DFT results

Mn2O5Sr2 (space group Pbam, no. 55) / PBE+U / maximum local spin moment: 3.840 Bohr magnetons [observed: ordered moment 3.44 μB (for Mn, 20 K, neutron powder diffraction)]
Al3CrO8Sr2 (space group P21, no. 4) / DFT-r2SCAN / maximum local spin moment: 2.760 Bohr magnetons
K2NiO2 (space group I4/mmm), -2% biaxial strain in the (001) plane / PBE+U / maximum local spin moment: 1.593 Bohr magnetons
AgCrS2 (space group R3m, no. 160), -1% (0001) biaxial strain / PBE+U / maximum local spin moment: 3.270 Bohr magnetons / strain energy per atom: 1.457 meV per atom / average in-plane stress (tensile positive): -1.170 GPa [observed: unstrained AgCrS2 (R3m): ordered moment 2.66 μB (for Cr, 1.5 K, neutron powder diffraction)]
HfNb2O8Ti (space group Cmm2, no. 35) / LAK / maximum local spin moment: 0.693 Bohr magnetons
AuInCr4Te8 (space group F-43m) / HSEsol / maximum local spin moment: 3.199 Bohr magnetons
B2 MnPd / DFT-PBE / maximum local spin moment: 3.788 Bohr magnetons [observed: MnPd (CuAuI type, P4/mmm): ordered moment 4.4 μB (for Mn, 298 K, neutron diffraction)]
Cr2F12Li3Tl (space group P-3, no. 147) / DFT-r2SCAN / maximum local spin moment: 2.860 Bohr magnetons